ScGaAlN₃ (I4mm, no. 107), under +3% shear between [110] and [001] | PBEsol (remark: without LO-TO splitting) | highest Γ-point phonon frequency: 711 cm⁻¹
antifluorite rubidium sulphide (Fm-3m, no. 225) | PET-OMAD-S (machine-learned potential) (remark: without LO-TO splitting) | highest Γ-point phonon frequency: 145 cm⁻¹
Mg2Si (Fm-3m) | PBEsol (remark: without LO-TO splitting) | highest Γ-point phonon frequency: 281 cm⁻¹ [expt.: highest zone-centre phonon = 267 cm⁻¹ (at 300 K)]
ZrWN (P3m1, no. 156) | PBEsol (remark: without LO-TO splitting) | highest Γ-point phonon frequency: 561 cm⁻¹
TiW₃Al₂C₂ (P3m1, no. 156) | r²SCAN (remark: without LO-TO splitting) | highest Γ-point phonon frequency: 692 cm⁻¹
CaRh₂P₂ (I4/mmm, no. 139) | PBEsol (remark: without LO-TO splitting) | highest Γ-point phonon frequency: 423 cm⁻¹
SrMg2Sb2 (P-3m1), +1% biaxial strain in the (0001) plane | PBEsol (remark: without LO-TO splitting) | highest Γ-point phonon frequency: 237 cm⁻¹
HfNbC2 (P-3m1) | PBEsol (remark: without LO-TO splitting) | highest Γ-point phonon frequency: 639 cm⁻¹
L21 ZrNi₂Sn | PET-OMAD-S (machine-learned potential) (remark: without LO-TO splitting) | highest Γ-point phonon frequency: 191 cm⁻¹
InGaNAs (R3m, no. 160) | PBEsol (remark: without LO-TO splitting) | highest Γ-point phonon frequency: 472 cm⁻¹
Li₃Au (Fm-3m, no. 225) | PET-OMAD-S (machine-learned potential) (remark: without LO-TO splitting) | highest Γ-point phonon frequency: 375 cm⁻¹
famatinite-type InGa₃P₄ (I-42m, no. 121) | PBEsol (remark: without LO-TO splitting) | highest Γ-point phonon frequency: 381 cm⁻¹
silver indium diselenide (AgInSe₂) (R-3m, no. 166) | PET-OMAD-S (machine-learned potential) (remark: without LO-TO splitting) | highest Γ-point phonon frequency: 158 cm⁻¹ [expt.: AgInSe2 (I-42d): highest zone-centre phonon = 219 cm⁻¹ (single crystal, polarised far-infrared reflectivity at room temperature)]
rock-salt RbBr (Fm-3m) | PBEsol (remark: without LO-TO splitting) | highest Γ-point phonon frequency: 86 cm⁻¹ [expt.: RbBr (Fm-3m): highest zone-centre phonon = 88 cm⁻¹ (film, far-infrared transmission)]
InAlSi (F-43m, no. 216) | PET-OMat-S (machine-learned potential) (remark: without LO-TO splitting) | highest Γ-point phonon frequency: 161 cm⁻¹
AlB₂P₂As (I-4m2, no. 119) | PBEsol (remark: without LO-TO splitting) | highest Γ-point phonon frequency: 694 cm⁻¹
WMoB (P3m1, no. 156) | r²SCAN (remark: without LO-TO splitting) | highest Γ-point phonon frequency: 692 cm⁻¹
Heusler ScPd₂Ga | PBEsol (remark: without LO-TO splitting) | highest Γ-point phonon frequency: 238 cm⁻¹
HfTaNb2C4 (P4/mmm) | PBEsol (remark: without LO-TO splitting) | highest Γ-point phonon frequency: 653 cm⁻¹
3C-silicon carbide (F-43m, no. 216), at 15 gigapascals | PBEsol (remark: without LO-TO splitting) | highest Γ-point phonon frequency: 844 cm⁻¹ [expt.: SiC (3C (zinc blende), F-43m) at ambient pressure: highest zone-centre phonon = 797.5 cm⁻¹ (292 K, FTIR reflectance)]
Zn₂SeTe (P-4m2, no. 115) | PBEsol (remark: without LO-TO splitting) | highest Γ-point phonon frequency: 195 cm⁻¹
WVC₂ (P-3m1, no. 164) | MACE-MPA-0 (machine-learned potential) (remark: without LO-TO splitting) | highest Γ-point phonon frequency: 633 cm⁻¹
CuAu-ordered GaAlN2 (P-4m2) | PBEsol (remark: without LO-TO splitting) | highest Γ-point phonon frequency: 687 cm⁻¹
Ba2MgWSe6 (Fm-3m) | PBEsol (remark: without LO-TO splitting) | highest Γ-point phonon frequency: 275 cm⁻¹